Simulation summary

We ran rVV10 on GeH$_{3}$BCl$_{5}$PSi (P2$_{1}$/m, #11) (external pressure of 1 GPa) and found that its theoretical bandgap is 2.71 eV.

When C$_{2}$HCl$_{5}$ (Pnma, #62) is calculated with r²SCAN+D4, the theoretical bandgap is 4.86 eV.

We ran LAK on titanium oxydifluoride (TiOF$_{2}$) (P4/mmm, #123) and found that its theoretical bandgap is 2.59 eV. Experimentally, TiOF2 (cubic, Pm-3m) has a band gap of 2.97 eV (powder, UV-Vis diffuse reflectance).

When SrPdIrAl$_{5}$ (Imm2, #44) is calculated with GGA-PBEsol, the θ$_{D}$^el is 334.9 K.

We ran HSE06 hybrid DFT on Ag$_{2}$GeTe$_{3}$ (Cmc2$_{1}$, #36) and found that its a is 13.38 Å, its unit-cell parameter b is 7.759 Å, its unit-cell edge length c is 7.289 Å, its calculated density is 5.893 g/cc, its mean nearest-neighbour distance is 2.645 Å and its min. Te–1NN distance is 2.556 Å.

When Sc$_{4}$SnBiTe$_{2}$ (P2/m, #10) is calculated with HSE06 hybrid DFT, the D(E) averaged from about 0.2 eV below to about 0.2 eV above E$_{F}$ is 0.284 states/eV per atom.

When GeCl$_{3}$F$_{3}$Si (C2/m, #12) is calculated with r²SCAN+D3(BJ), the calculated density is 2.375 g/cc, the mean nearest-neighbour distance is 1.866 Å, the a is 12.95 Å, the unit-cell parameter b is 9.472 Å, the unit-cell edge length c is 6.040 Å and the angle between the a and c axes of the conventional cell is 94.69 deg.

We ran HSE06 hybrid DFT on Ba3Mg6Pt3Ag2Au (Fmm2) (-1.5% biaxial strain in the (010) plane) and found that its theoretical bandgap is 0.00 eV.

We ran r2SCAN meta-GGA on Be$_{2}$Zn$_{5}$S$_{5}$Se$_{2}$ (R3m, #160) and found that its calculated density is 4.146 g/cc, its mean nearest-neighbour distance is 2.265 Å, its a is 3.765 Å, its unit-cell edge length c is 64.92 Å and its Be-site bond length averaged over the 4 nearest neighbours is 2.232 Å.

When CaCuFeGe$_{2}$ (I$\bar{4}$m2, #119) (+1.2% (001) biaxial strain) is calculated with GGA-PBEsol (remark: not the ground state), the relative change in the (001) interplanar spacing is -1.158 %.

When cadmium(II) bromide (CdBr$_{2}$) (I$\bar{4}$2d, #122) is calculated with GGA-PBEsol, the electron effective mass is 0.34 mₑ.

When Mn$_{2}$TiS$_{4}$ (Cm, #8) (+1.6% (001) biaxial strain) is calculated with r2SCAN meta-GGA, the average volume per atom is 19.0 Å³ per atom.

We ran rev-vdW-DF2 on β-ditantalum nitride (+1.2% [1$\bar{1}$00] uniaxial strain) and found that its D(E) averaged from about 0.2 eV below to about 0.2 eV above E$_{F}$ is 0.356 states/eV per atom.

We ran r²SCAN+rVV10 on CO2 (P42/mnm) and found that its unit-cell edge length c is 4.602 Å, its calculated density is 1.805 g/cc and its mean nearest-neighbour distance is 1.160 Å. As measured, CO2 (cubic, Pa-3) has a density of 1.56 g/cm³ (194 K).

When CuMn$_{2}$Se$_{4}$ (Fd$\bar{3}$m, #227) (moments aligned ↑↑↓↓) is calculated with HSE06 hybrid DFT, the largest on-site spin moment is 3.798 Bohr magnetons.

When CoCu$_{2}$Al$_{4}$ (C2/m, #12) is calculated with r2SCAN meta-GGA, the min. Cu–1NN distance is 2.560 Å and the distance from copper to the furthest atom in its first coordination sphere is 2.775 Å.